Simulation summary

compound & symmetry & functional & volume by a learned potential, on a structure that it relaxed and DFT didn't [Å³ per atom] & formation energy by a learned potential, on a structure that it relaxed and DFT didn't [eV per atom] & energy above rivals by a learned potential, on a structure that it relaxed and DFT didn't [meV per atom] & measured \\
\hline
barium monoferrite & I$\bar{4}$, No. 82 & a learned potential, on a structure that the potential relaxed and DFT didn't & 16.88 & -2.118 & 77 & BaFe2O4 (Cmc21): volume 15.40 Å³/atom (diffraction) \\
Ir$_{3}$BaB$_{2}$ & P6/mmm, No. 191 & a learned potential, on a structure that the potential relaxed and DFT didn't & 14.06 & -0.380 & 43 & - \\